Calculated properties

Measurements on CdTe (P63mc) find a band gap of 1.47 eV (film, UV-Vis absorption). HSE predicts that wurtzite cadmium telluride in P63mc has a calculated largest E_g near the Fermi energy of 1.620 eV and a calculated energy gap between occupied and unoccupied states of 1.620 eV.

B1WC predicts that the point defect S_Te^{×} (site 1 of 3) in Cd6STe5 in C222 (supercell of 24 atoms) has a calculated largest E_g near the Fermi energy of 1.348 eV and a calculated energy gap between occupied and unoccupied states of 1.348 eV.

In experiments on undoped HfS2 (1T layered, P-3m1), the band gap is 2.0 eV. HSE predicts that the point defect Li_Hf in 1T-hafnium disulfide in P-3m1 (sublattice concentration 1/9) (remark: doubtful: a hybrid seldom loses a moment, so this one has probably kept a false state from its start) has a calculated largest E_g near the Fermi energy of 1.623 eV, a calculated energy gap between occupied and unoccupied states of 0.000 eV, a cell spin magnetic moment of 0.000 μB and a maximum local spin moment of 0.000 μB.

HSE predicts that the point defect Y_La in orthorhombic lanthanum indate in Pnma (sublattice concentration 1/8) has a calculated largest E_g near the Fermi energy of 4.291 eV and a calculated energy gap between occupied and unoccupied states of 4.291 eV.